When a (10-11)-oriented Pd2Cu3 surface [#166] (4.7 Å film) is calculated with PBE, the mean NN distance is 2.461 angstrom, the film thickness (nucleus to nucleus) is 3.735 angstrom and the shortest interatomic distance d_min is 2.433 angstrom. When BaSn5 [#191] is calculated with r2SCAN+rVV10 (remark: doubtful), the density of electronic states g(E) within roughly 0.2 eV on either side of the Fermi level is 0.389 states/eV per atom. When a neutral N vacancy (site 1 of 4) in Ge3N4 (germanium(IV) nitride) [#159] (28-atom cell, N-rich) is calculated with MACE-MPA-0 (machine-learned potential), the defect formation energy is 2.05 eV. When a 2D slab of BN (boron nitride) [#42] (5 layers) is calculated with rev-vdW-DF2, the harmonic average of the effective mass of holes over crystal directions is 0.922 m_e. When a (11-20)-oriented NbSiC2 surface [#160] (6.4 Å film) is calculated with PBEsol, the mean NN distance is 1.887 angstrom, the film thickness (nucleus to nucleus) is 4.836 angstrom and the shortest interatomic distance d_min is 1.801 angstrom. We ran PBE+D3(BJ) on In2SeS [#164] and found that its harmonic average of the effective mass of holes over crystal directions is 0.182 m_e, its arithmetic mean of the Voigt and Reuss shear moduli is 15.12 GPa, its E_VRH is 38.54 GPa, its elastic tensor component C11 is 67.25 GPa and its elastic tensor component C12 is 22.40 GPa. When CdZn2SSe2 [#8] is calculated with PBE, the lowest q = 0 optical phonon frequency ν_opt (minus sign if imaginary) is 52.32 1/cm. We ran WC on TiBiRu2O6 [#146] (remark: doubtful) and found that its density of electronic states g(E) within roughly 0.4 eV on either side of the Fermi level is 0.459 states/eV per atom. We ran vdW-DF on a sheet of TiSnS4 [P2/m] (1 layer) and found that its cleaving energy is 0.32 J/m2. When CdSnS3 [#148] is calculated with PBE, the Debye temperature (elastic) is 183.5 K. When a neutral Hf vacancy in HfZr2CN2 [#156] (24-atom cell) is calculated with PBEsol, the density of electronic states g(E) within roughly 0.4 eV on either side of the Fermi level is 0.186 states/eV per atom. When a (0001)-oriented beta-silicon nitride surface [#176] (5.8 Å film) is calculated with RPBE, the electron affinity is 3.67 eV. Experimentally, Si3N4 (amorphous) has an electron affinity of 2.1 eV. When a (100)-oriented GeSi5 surface [#119] (5.8 Å film, hydrogen-capped) is calculated with WC, the electron affinity is 3.41 eV. We ran r²SCAN on Cu3TeS3Cl [#160] and found that its unit-cell parameter a is 7.339 angstrom and its lattice parameter c is 10.28 angstrom. In experiments on it, a = 7.361, c = 10.401 Å (293 K, diffraction). We ran PET-OMAD-S (machine-learned potential) on a (001)-oriented Sc4InN5 surface [#87] (9.1 Å film) and found that its specific surface energy is 1.18 J/m2. When a (001)-oriented ThRu2B2 surface [#70] (7.5 Å film) is calculated with PBEsol, the density of electronic states g(E) within roughly 0.2 eV on either side of the Fermi level is 0.581 states/eV per atom. When a (110)-oriented chalcopyrite copper gallium disulfide surface (7.5 Å film) is calculated with WC, the ionisation energy is 5.38 eV. When a sheet of β-GaSe [P63/mmc] (3 layers) is calculated with r2SCAN+D3(BJ), the ionisation energy is 5.57 eV. In experiments on GaSe (P-6m2), the ionisation energy is 5.4 eV (ultraviolet photoemission in ultrahigh vacuum). We ran PBEsol on HfSiS [#129] (under -1% of biaxial strain in the (001) plane) and found that its unit-cell parameter a is 3.468 angstrom and its lattice parameter c is 7.986 angstrom. When unstrained HfSiS (tetragonal PbFCl type, P4/nmm) is measured, a = 3.52, c = 8 Å. We ran PBE on a slab cut parallel to the (100) plane of Fe2Ni3 (about 7 Å thick ({211} on the underlying cubic axes), with Pt for the outermost Ni) and found that its net magnetic moment μ is 1.50 μB per atom. We ran HSE06@PBE on a (010)-oriented surface of YNbO4 (yttrium niobate) [#44] (13.2 Å film) and found that its ionisation energy is 7.85 eV. When a neutral S vacancy (site 1 of 3) in Ga8Se5S3 [#156] (48-atom cell, from the pure elements) is calculated with PBE+D3(BJ), the defect formation energy is 3.32 eV. We ran LDA on the (001) surface of B20 CoSi [P213] (8.8 Å film) (remark: doubtful: it includes the strain energy of another functional's geometry) and found that its specific surface energy is 2.37 J/m2. We ran PBEsol on a (100)-oriented NaLaCd4P4 surface [#10] (7.0 Å film) and found that its mean NN distance is 2.605 angstrom, its film thickness (nucleus to nucleus) is 4.834 angstrom and its shortest interatomic distance d_min is 2.483 angstrom.